| formula | space group | system | functional | computed band gap [eV] | measured |
|---|---|---|---|---|---|
| InPS₃Se | P1 | -3% uniaxial strain along [001] | HISS | 3.6 | - |
| Ga₂Al₂ScN₅ | R3m | - | vdW-DF2 | 2.7 | - |
| half-Heusler NbIrGe | F-43m | - | AK13 | 0.8 | - |
| Mo₂Ti₂N₃ | I4/mmm | - | HSEsol | 0.0 | - |
| half-Heusler BiRhHf | - | on the lattice of HfRhSb | DD-PBE0 | 0.9 | - |
| Y₄Ba₃O₉ | R3 | - | r2SCAN+D3(BJ) | 3.9 | band gap = 5.59 eV (powder, diffuse reflectance) |
| AgLaMgSi₂ | I4̄m2 | - | HSE | 0.0 | - |
| AgLaTe₂ | P4̄2₁m | - | HSE | 1.7 | - |
| Zn₂CdCaS₄ | Amm2 | +1.5% uniaxial strain along [100] | r2SCANh | 2.8 | - |
| ZnPd₂Sc₂ | Immm | on the lattice of Sc2Ni2Zn | r2SCAN+rVV10 | 0.0 | - |
| NiLaCa₂Sr | P4/mmm | - | HISS | 0.0 | - |
| AgCa₂O₆I | R3 | +4.5% uniaxial strain along [1-100] | HSE | 2.7 | - |
| PN₂F₅ | Immm | - | HSE06+D3(BJ) | 9.4 | - |
| Ta₂Se | P4/nmm | +2.4% uniaxial strain along [100], other dimensions held | r2SCAN-L | 0.0 | unstrained Ta2Se (P4/nmm): band gap = 0 eV (a metal, no gap) |
| HgPd₃ | I4/mmm | - | r2SCAN+SOC | 0.0 | - |
| AlSiCN | P3m1 | -2.4% uniaxial strain along [11-20], other dimensions held | HSE | 4.3 | - |
| Mo₅Ta₄ | P3̄m1 | - | HSE | 0.0 | - |
| AlB₂P₃ | P3m1 | +1.5% uniaxial strain along [0001], other dimensions held | LDA (VWN) | 0.0 | - |
| Ga₃P₂Sb | P3m1 | - | HISS+SOC | 0.6 | Ga3P2Sb (alloy, F-43m): band gap = 1.65 eV (film) |
| Nb5RuCN5 | P3m1 | - | GGA-PBEsol | 0.0 | - |
| anatase-type tin dioxide | - | - | GW (G0W0 from PBEsol) | 3.3 | SnO2 (rutile, P42/mnm): band gap = 3.8 eV (powder, UV-vis-NIR diffuse reflectance) |
| SnCa₂P₂ | Cmc2₁ | - | HSE | 1.0 | - |
| BaIn2Ga2 | I4/mmm | +3.6% biaxial strain in the (110) plane | HSE | 0.0 | - |
| KSeO₄ | P1̄ | - | HISS | 7.1 | - |
| InRhIrTi | I4̄m2 | +1% biaxial strain in the (001) plane | LDA | 0.0 | - |
| β-cristobalite silica | I4̄2d | +0.8% biaxial strain in the (001) plane | HSE | 7.5 | unstrained SiO2 (phase not stated): band gap = 9.0 eV (indirect) |
| AlB2N3 | P3m1 | +2% biaxial strain in the (11-20) plane, other dimensions held | LDA | 2.9 | - |
| strontium orthoplumbate | P2₁/m | - | DD-r2SCANH | 4.4 | Sr2PbO4 (Pbam): optical gap = 1.75 eV (roughly, at room temperature, by diffuse reflectance, on a powder) |
| Pb3SSe2 | C2/m | - | GGA-PBEsol | 0.2 | - |
| L12 Ni₃Pt | - | +1.5% biaxial strain in the (001) plane | GGA-PBEsol | 0.0 | - |
| Pb₅Sn₃Rh₄ | P4̄3m | - | r²SCAN | 0.0 | - |
| Zn₃HgCd₂S₆ | P3m1 | +2% biaxial strain in the (10-10) plane, other dimensions held | r²SCAN | 1.1 | - |